Simulation summary

Task: estimate the HSEsol+SOC result for intermetallic Ta2Nb2Ir (space group Fmmm).
Answer: density of states within about 0.4 eV of the Fermi level 0.536 states/eV per atom

Q: What does r2SCAN give for intermetallic La2Au (space group Pnma)?
A: The lattice constant a is 7.467 Å, the lattice constant b is 5.183 Å and the lattice constant c is 9.488 Å.
Measurements on La2Au (Pnma) find a = 7.506 Å (single crystal, 295 K, single-crystal X-ray diffraction, on the paper's own axes).